Calculated properties

| Formula | Space group | Case | Method | Result | expt. |
|---|---|---|---|---|---|
| NbS | P-6m2, no. 187 | - | MACE-MPA-0 (machine-learned potential) | V/N 15.5 Å3/atom | volume 15.55 Å³/atom (diffraction) |
| Cu6InSn | P4/mmm | - | DFT-PBE | V/N 14.5 Å3/atom | - |
| GaBAsSb | P3m1, no. 156 | - | DFT-PBEsol | lowest q = 0 optical phonon frequency ν_opt (minus sign if imaginary) 33.08 cm^-1 | - |
| Nb2W2Mo | C2/m, no. 12 | -2% (001) biaxial strain | DFT-PBEsol | V/N 16.0 Å3/atom | - |